Computed values

Calculations on ZnGa₃Y₄ [Imm2] with HSEsol yield a calculated E_gap of 0.0 eV.

With DD-PBE0, we obtain for PtS2Cl6 [P-1] (at 4 GPa) a calculated E_gap of 3.2 eV.

With WC, we obtain for CdSnSiO5 [C2/c] a calculated E_gap of 2.3 eV.

With HISS, we obtain for CaTlSeI [R3m] a calculated E_gap of 2.9 eV.

Calculations on MoPtNi₂ [I4/mmm] with rev-vdW-DF2 yield a calculated E_gap of 0.0 eV.

With PBEsol, we obtain for ZrZn₂Ge [I4/mmm] a calculated E_gap of 0.0 eV.

With r²SCAN+D3(BJ), we obtain for CH₅NO₂ [Pc] (at 3 GPa) a calculated E_gap of 4.6 eV.

With r²SCAN, we obtain for Al₄Ga₂N₃P₃ [Cm] a calculated E_gap of 0.0 eV.

With r²SCAN+D3(BJ), we obtain for Zr₂PSe₂ [C2/m] a calculated E_gap of 0.0 eV.

In the lab, unstrained SnS2 (P-3m1) shows a band gap of 2.17 eV. Calculations on SnS2 [R-3m] (-0.8% biaxial strain in the (0001) plane) with mTASK yield a calculated E_gap of 2.5 eV.

With HSE06, we obtain for Ir₃Li [P4/mmm] a calculated E_gap of 0.0 eV.

As measured, ZnSiP2 (chalcopyrite, I-42d) has a band gap of 2.1 eV (earlier experiments on single crystals). With HSE06, we obtain for ZnSiP₂ (zinc silicon phosphide) [P4̄m2] a calculated E_gap of 1.5 eV.